First-principles data

| Crystal | Space group | System | Theory | Result | lab value |
|---|---|---|---|---|---|
| Ga2SeTe2 | Imm2 | - | HSE06 | lattice constant a 4.148 Å; lattice constant b 12.21 Å; lattice constant c 5.993 Å; density 5.184 g/cm³; mean distance to the nearest neighbour 2.473 Å; shortest distance from Te to its first shell of neighbours 2.650 Å | - |
| Ti2CoAl5 | P4/mmm | at 1.5 GPa | PBEsol | lattice constant a 5.491 Å; lattice constant c 3.810 Å; density 4.186 g/cm³; mean distance to the nearest neighbour 2.659 Å; shortest distance from Al to its first shell of neighbours 2.607 Å; longest distance from Al to its first shell of neighbours 2.884 Å | - |
| ScO2 | C2/m | - | r2SCAN | lattice constant a 6.569 Å; lattice constant b 3.368 Å; lattice constant c 5.745 Å; density 4.042 g/cm³; mean distance to the nearest neighbour 1.890 Å; β of the conventional cell 95.80 ° | - |
| Ni2UP2 | I4/mmm | uniaxial [110] strain of +1.5% | PBEsol | lattice constant a 3.738 Å; lattice constant c 9.750 Å; density 10.18 g/cm³; mean distance to the nearest neighbour 2.378 Å; shortest distance from P to its first shell of neighbours 2.254 Å; longest distance from P to its first shell of neighbours 2.354 Å | - |
| SnMo2ZrSe8 | P2/m | - | r²SCAN+rVV10 | lattice constant a 6.270 Å; lattice constant b 3.603 Å; lattice constant c 12.35 Å; density 6.154 g/cm³; mean distance to the nearest neighbour 2.623 Å; β of the conventional cell 90.52 ° | - |
| Ga6PtCa | P4/mmm | (001) in-plane biaxial strain of +1% | r2SCAN | lattice constant a 4.337 Å; lattice constant c 8.085 Å; density 7.135 g/cm³; mean distance to the nearest neighbour 2.627 Å; shortest distance from Ca to its first shell of neighbours 3.298 Å; longest distance from Ca to its first shell of neighbours 3.427 Å | - |
| Ni2CoV2Si4 | P3m1 | - | PBEsol | lattice constant a 3.764 Å; lattice constant c 9.692 Å; density 5.452 g/cm³; mean distance to the nearest neighbour 2.325 Å | - |
| C2H10BN | P21/c | under 1.5 GPa pressure | HSE06+D3 | lattice constant a 6.671 Å; lattice constant b 5.510 Å; lattice constant c 11.42 Å; density 0.965 g/cm³; mean distance to the nearest neighbour 1.114 Å; shortest distance from C to its first shell of neighbours 1.084 Å | C2H10BN (P21/c): a = 7.045, b = 5.837, c = 12.233 Å (single crystal, 150 K, single-crystal X-ray diffraction, on the paper's own axes) |